DFT results

Task: estimate the HSE result for Pt4 Sb1 (I4/m).
Answer: DOS near EF (about ±0.2 eV) 0.461 states/eV per atom

Task: estimate the GGA-PBEsol result for C3 Hf1 Mo1 Ti1 (P3m1).
Answer: volume per atom 13.4 A^3/atom

Task: estimate the r²SCAN result for Mo5 Ti3 (Fmmm).
Answer: volume per atom 15.7 A^3/atom

Task: estimate the r²SCAN result for diiron carbide (I4/mcm).
Answer: volume per atom 8.9 A^3/atom

Q: What does mBEEF give for LiYTe2 (I41/amd)?
A: The electron effective mass is 0.37 mₑ.

Task: estimate the HSE result for Sb1 Se1 Zr1 (Immm).
Answer: volume per atom 23.1 A^3/atom

Task: estimate the GGA-PBEsol result for HfCo2In (Fm-3m) (remark: without LO-TO splitting).
Answer: highest optical phonon frequency at Γ 212 cm^-1

Task: estimate the HSE result for HgO2 (Pa-3) (at 15 GPa).
Answer: volume per atom 12.3 A^3/atom
Experimentally, HgO2 (Pbca) at ambient pressure has a volume of 14.62 Å³/atom (diffraction).

Task: estimate the PET-OMat-S (machine-learned potential) result for Ti2IrNiCu2Al2 (P-4m2).
Answer: stiffness matrix element C44 90.88 GPa, Poisson's ratio (Voigt–Reuss–Hill average) 0.359, vL (polycrystal) 5.292 km s⁻¹, polycrystalline shear wave velocity 2.483 km s⁻¹ and ΘD (elastic) 347.8 K

Q: What does HSE give for ordered W0.5Mo0.5O3 (R3m) (+1% uniaxial strain along [0001])?
A: The volume per atom is 14.0 A^3/atom.

Q: What does r²SCAN give for Zn3Ag (Cmmm)?
A: The mass density is 8.485 g/cm3, the nearest-neighbor distance averaged over all atoms is 2.741 Å, the unit-cell edge length a is 5.541 Å, the b-axis length is 7.568 Å, the c lattice constant is 2.837 Å and the average nearest-neighbor distance at the 12-coordinate Zn site is 2.762 Å.

Task: estimate the GGA-PBEsol result for Ca2 F2 Fe1 O2 (I4/mmm) (remark: doubtful; without LO-TO splitting).
Answer: highest optical phonon frequency at Γ 609 cm^-1

Task: estimate the rVV10 result for F2 Ni1 O2 (P-1) (-1.2% uniaxial strain along [010]).
Answer: computed band gap 0.71 eV

Q: What does WC give for Ag1 Au1 Cl6 (P312) (+1.12% shear strain between [0001] and [1-100]) (remark: doubtful: the gap is so narrow that the bands may be crossed or inverted)?
A: The computed band gap is 0.14 eV.

Task: estimate the r2SCAN+D3(BJ) result for Be1 Mg3 S3 Se1 (Cm).
Answer: average high-frequency dielectric constant 4.187 and mean long-wavelength refractive index 2.046

Task: estimate the PET-OMAD-S (machine-learned potential) result for In1 Pt1 (R-3m).
Answer: maximum phonon frequency at Γ (simulation cell) 153.4 cm^-1

Q: What does DFT-LDA give for sodium thioarsenate (Pmn21)?
A: The computed smallest direct gap is 2.058 eV.

Q: What does HSE give for Mg1 Pb5 S1 Se5 (P2/m) (+3% biaxial strain in the (001) plane)?
A: The lowest Γ-point phonon frequency excluding acoustic modes (imaginary reported as negative) is -27.21 cm^-1.

Task: estimate the DFT-LDA result for Al2 Sr1 Zn2 (P4/mmm).
Answer: formation enthalpy -0.29 eV atom⁻¹

Q: What does PET-OMat-S (machine-learned potential) give for Pt8 Re1 (I4/mmm)?
A: The volume per atom is 15.5 A^3/atom.

Task: estimate the HSE result for Ga2Al2N3As (Cmm2).
Answer: volume per atom 13.4 A^3/atom

Q: What does GGA-PBEsol give for Cu1 Nb1 Ni1 Ru1 (Pmmm) (remark: without LO-TO splitting)?
A: The highest optical phonon frequency at Γ is 258 cm^-1.

Q: What does r2SCAN0 give for K1 Sb1 Sr1 (P4/nmm)?
A: The strong-absorption onset (α = 10 μm⁻¹) is 3.116 eV, the R(589 nm) is 17.95 %, the n(589 nm) is 2.470, the 589 nm extinction coefficient is 0.000, the n(193 nm) is 1.101 and the 193 nm extinction coefficient is 1.544.

Q: What does MACE-MPA-0 (machine-learned potential) give for Rh4Ni2AlIn5 (I4/mmm) (remark: without LO-TO splitting)?
A: The highest optical phonon frequency at Γ is 230 cm^-1.